Calculated properties

SnGe2C (R3m) / MACE-MPA-0 (machine-learned potential) / elastic stiffness coefficient c<sub>44</sub>: 29.75 GPa / Poisson's ratio (Voigt–Reuss–Hill average): 0.339 / empirical-model Hv: 5.003 GPa / polycrystalline longitudinal sound velocity: 4.815 km s⁻¹ / aggregate shear-wave velocity V<sub>S</sub>: 2.376 km s⁻¹ / Debye temperature (elastic): 295.0 K
Ti<sub>3</sub>PtSi<sub>4</sub> (titanium platinum silicide) (Pm, No. 6), (001) plane strained biaxially by +1.5% / PBE / V/N: 15 Å3/atom
PdNiAg2 (Pmmm) / r2SCAN / largest local spin magnetic moment μ<sub>spin</sub>: 0.827 μB
LaBO<sub>3</sub> (Pnma, No. 62), at 6 gigapascals / PBEsol / V/N: 12 Å3/atom [expt.: LaBO3 (Pnma) at ambient pressure: volume = 12.39 Å³/atom (296 K, diffraction)]
CsCl-type CoTi / SevenNet-0 (machine-learned potential) (remark: without LO-TO splitting) / highest-frequency Γ mode without LO–TO splitting: 147 cm⁻¹
Si (C2/m, No. 12) / PBE0 / theoretical bandgap energy: 1.5 eV [expt.: Si (Fd-3m): band gap = 1.11 eV (300 K)]
Ti<sub>2</sub>MoAlC<sub>2</sub> (titanium molybdenum aluminum carbide) (P6<sub>3</sub>mc, No. 186) / PET-OMat-S (machine-learned potential) / polycrystalline shear modulus in the Voigt-Reuss-Hill approximation: 126.5 GPa / Hill Young's modulus E<sub>H</sub>: 306.9 GPa / elastic stiffness coefficient c<sub>11</sub>: 335.3 GPa / elastic stiffness coefficient c<sub>12</sub>: 85.42 GPa / elastic stiffness coefficient c<sub>13</sub>: 106.2 GPa / elastic stiffness coefficient c<sub>33</sub>: 339.1 GPa
PbSb<sub>2</sub>Te<sub>4</sub> (R-3m, No. 166) / rev-vdW-DF2 / theoretical bandgap energy: 0.2 eV
SrTi2SnO6 (Fm-3m) / PBE / theoretical bandgap energy: 1.5 eV
GaSb (gallium antimonide) (Pa-3, No. 205) / r2SCAN (remark: doubtful: it includes the strain energy of another functional's geometry) / ΔE relative to P4/nmm: -372.8 meV per atom
Li2VNbO6 (R3) / SevenNet-0 (machine-learned potential) / polycrystalline shear modulus in the Voigt-Reuss-Hill approximation: 18.55 GPa / Hill Young's modulus E<sub>H</sub>: 51.99 GPa / elastic stiffness coefficient c<sub>11</sub>: 144.0 GPa / elastic stiffness coefficient c<sub>12</sub>: 66.57 GPa / elastic stiffness coefficient c<sub>13</sub>: 51.02 GPa / elastic stiffness coefficient c<sub>33</sub>: 167.1 GPa
cubic InAs (F-43m, No. 216), under uniaxial strain of +1% in the [111] direction / r2SCAN (remark: doubtful: so small a gap may close between the k-points) / theoretical bandgap energy: 0.0 eV [expt.: unstrained InAs (F-43m): band gap = 0.35 eV (298 K)]
Ag-Au-Ni-Sn compound AgAuNi<sub>4</sub>Sn<sub>4</sub> (Pm, No. 6), under uniaxial strain of +2.4% in the [010] direction / SevenNet-l3i5 (machine-learned potential) / V/N: 18 Å3/atom
FeBiSbTe4, sheet / PBEsol / avg. NN distance r<sub>NN</sub>: 2.888 angstrom / thickness between the outermost atoms: 10.58 angstrom / cell parameter a: 4.148 angstrom / mean distance d<sub>avg</sub> of the 6 nearest atoms from the Fe site: 2.782 angstrom
Cd<sub>2</sub>Zn<sub>2</sub>Se<sub>2</sub>TeS (P3m1, No. 156) / PBEsol (remark: without LO-TO splitting) / highest-frequency Γ mode without LO–TO splitting: 304 cm⁻¹
Ni<sub>8</sub>Ge<sub>3</sub>Si<sub>5</sub> (Cm, No. 8), under uniaxial strain of -2.4% in the [010] direction / PBEsol / V/N: 12 Å3/atom